{"formula": "rhombohedral AuAg3Se2", "sg": "No. 155", "case": "uniaxial strain ε = +1% along [11-20]", "xc": "DFT-HSE06", "volume [Å³ per atom]": 23, "lab value": "unstrained AuAg3Se2 (I4132): volume 20.62 Å³/atom (diffraction)"}
{"formula": "orthorhombic Na2Sr2AsPO8", "sg": "No. 38", "xc": "MACE-MPA-0 (machine-learned potential)", "volume [Å³ per atom]": 15}
{"formula": "tetragonal In2K3Cl5", "sg": "No. 139", "case": "in the K3In2Br5 lattice", "xc": "DFT-HSE06", "calculated minimum vertical band gap [eV]": 3.151}
{"formula": "orthorhombic Zn3STe2", "sg": "No. 44", "xc": "DFT-PBEsol", "remark": "doubtful", "harmonic average of the effective mass of holes over crystal directions [m₀]": 0.214}
{"formula": "CdPbSSe", "sg": "P3m1", "xc": "DFT-r2SCAN", "electron effective mass [m₀]": 0.78}
{"formula": "tetragonal HgZnZr2Sc8", "sg": "No. 139", "xc": "r2SCAN+SOC", "density of states within about 0.4 eV of the Fermi energy [states/eV per atom]": 1.271}
{"formula": "trigonal PtHf2Se6", "sg": "No. 164", "xc": "rVV10", "incompressibility [GPa]": 39}
{"formula": "In2AsP", "sg": "Cm", "xc": "DFT-r2SCAN", "formation enthalpy [eV atom⁻¹]": -0.4}